## Cu2ZrP2 [P-3m1], +0.8% biaxial strain in the (0001) plane
LDA results
density of states within about 0.2 eV of the Fermi energy: 0.135 states/eV per atom
strain energy: 1.646 meV atom⁻¹
average in-plane normal stress (+ tensile, − compressive): 2.213 GPa

## NbTe2, sheet
LDA results
electron work function: 5.22 eV

## GaAl3PSb3 [Cm]
PET-MAD-S 1.6 (machine-learned potential) results
volume: 26.9 Å³/atom

## 1T-HfSe2, sheared by +3% between the [11-20] and [0001] axes
WC results
remark: doubtful: the gap is so narrow that the bands may be crossed or inverted
calculated minimum vertical band gap: 1.249 eV
experiment: unstrained HfSe2 (1T, P-3m1): smallest direct gap 2.02 eV (reflectivity)

## TiIr3O8 [P2/m], +2% uniaxial deformation along [001]
vdW-DF2 results
volume: 11.6 Å³/atom

## Sc2InGaSe6 [R3], +1% isotropic strain within the (0001) plane
PBEsol results
remark: doubtful: the gap is so narrow that the bands may be inverted
direction-averaged hole mass m_h (harmonic mean): 0.637 mₑ

## 2H-NbSe2 [P63/mmc], +1% biaxial strain parallel to (0001), zero out-of-plane strain
r2SCAN+D3(BJ) results
calculated energy gap: 0.00 eV
experiment: unstrained NbSe2 (P63/mmc): band gap 0 eV (a metal, no gap)

## HfGeN2 [P4/mmm]
revPBE results
volume: 12.3 Å³/atom

## chalcopyrite CuInTe2
PET-OMAD-S (machine-learned potential) results
volume: 29.7 Å³/atom
experiment: volume 29.33 Å³/atom (diffraction)

## AlIr [R-3m]
PBE+rVV10L results
density of states within about 0.2 eV of the Fermi energy: 0.538 states/eV per atom
average electron speed at the Fermi level: 6.765 10⁵ m/s

## La3AlC [Pm-3m], +3.6% shear strain between [110] and [001]
LDA results
density of states within about 0.2 eV of the Fermi energy: 0.739 states/eV per atom
strain energy: 3.771 meV atom⁻¹
shearing stress: 1.232 GPa

## eta2-AlCu
PBE results
D_calc: 5.293 g/cc
average distance from each atom to its closest neighbor: 2.477 angstrom
unit-cell edge length a: 12.12 angstrom
unit cell dimension b: 4.107 angstrom
lattice constant c: 6.939 angstrom
conventional-cell β: 124.7 degrees
experiment: density 5.31 g/cm³ (η)

## SnPtS4 [P-3m1]
mBJ results
calculated energy gap: 1.18 eV

## SnTi3O8 [P3m1]
rigid-ion Morse (force field) results
volume: 24.6 Å³/atom

## Cu2AsBr [P3m1]
rSCAN results
density of states within about 0.4 eV of the Fermi energy: 0.394 states/eV per atom

## half-Heusler HfPdSn [F-43m]
LDA results
unit-cell edge length a: 6.239 angstrom
D_calc: 11.04 g/cc
average distance from each atom to its closest neighbor: 2.701 angstrom
experiment: a = 6.299 Å (diffraction)

## Cs2SiTe4 [P-1]
PBE results
heat of formation: -0.72 eV per atom

## CaMgFeH6 [F-43m], +1.5% isotropic strain within the (110) plane
PBE results
strain energy: 1.709 meV atom⁻¹
average in-plane normal stress (+ tensile, − compressive): 2.017 GPa

## Ga4Sn3Pb [I-42m]
PBEsol results
volume: 23.2 Å³/atom

## cubic perovskite KZnF3 [Pm-3m]
HSE06 results
remark: doubtful: the step to a band edge, which was taken from another method's bands, may not hold here
calculated energy gap: 6.00 eV

## Na2AgBi3S6 [C2/m]
PBE results
remark: without LO-TO splitting
top zone-centre optical mode: 254 cm-1

## Bi2OSBr2 [P-4m2]
r2SCAN+D4 results
volume: 23.6 Å³/atom

## LaFeAl2O6 [I-42m]
HSE06 results
remark: not the ground state
calculated energy gap: 2.40 eV

## ZnMn2Se4 [Fd-3m], +2.4% biaxial strain parallel to (001), zero out-of-plane strain
PBE results
average distance from each atom to its closest neighbor: 2.549 angstrom
shortest center-to-vertex distance in the Se coordination polyhedron: 2.532 angstrom
maximum first-shell Se–neighbour separation r_max: 2.625 angstrom